First-principles data

rVV10 run on Ge₂HfMgO₅ (P3m1) finished: mh* (harmonic average over directions) = 4.457 mₑ
LAK run on tetragonal MoSi₂, under an applied pressure of 6 GPa finished: volume = 13.2 Å3/atom; vs measured: MoSi2 (I4/mmm) at ambient pressure: volume = 13.42 Å³/atom (diffraction)
SevenNet-l3i5 (machine-learned potential) run on S₂SnZn (P6̄m2) (remark: doubtful: it includes the strain energy of another functional's geometry) finished: formation energy per atom = -0.45 eV per atom
rev-vdW-DF2 run on Bi₂Ge₂Te₅ (R3m), uniaxial strain ∥ [11̄00]: -1.5% (remark: doubtful: the gap is so narrow that the bands may be crossed or inverted) finished: theoretical band gap = 0.08 eV
PBE+D3(BJ) run on HfWS2Se2 (P3m1) finished: volume = 20.5 Å3/atom
DFT-PBEsol run on CdP₄ (P2₁/c), uniaxial strain ∥ [001]: +0.75% finished: strain-induced change in total energy = 0.320 meV/atom, uniaxial stress (+ tensile, − compressive) = 0.732 GPa
DFT (LDA) run on Co₄N (Pm3̄m), using the Mn₄N cell parameters finished: net spin moment = 1.21 Bohr magnetons per atom
PBE+D3 run on SnSi (F-43m), -4.5% biaxial strain in the (111) plane finished: volume = 26.0 Å3/atom